spinel ZnCr2S4 (Fd-3m) by revTPSS → G_iso 39.1 GPa, isotropic modulus of elasticity E 103 GPa, ν (polycrystalline) 0.313, elastic modulus C11 133 GPa, elastic modulus C12 70.7 GPa, elastic modulus C13 70.7 GPa
Mn2SiO4 (Pnma) by LAK → length of lattice vector a 10.637 Å, unit-cell edge length b 6.286 Å, c 4.916 Å [experiment: a = 10.601 Å (polycrystal, X-ray diffraction, on the paper's own axes)]
cubic diamond (C) by RPBE → maximum phonon frequency at Γ with the non-analytical term correction 1278 cm^-1 [experiment: zone-centre LO phonon 39.9 THz (diamond, 300 K, degenerate TO/LO mode, Raman spectroscopy)]
Cl₅Hg₇InS₆ (P1̄) by HSEsol → calculated band-gap energy 2.56 eV [experiment: Cl5Hg7InS6 (triclinic): band gap 2.54 eV]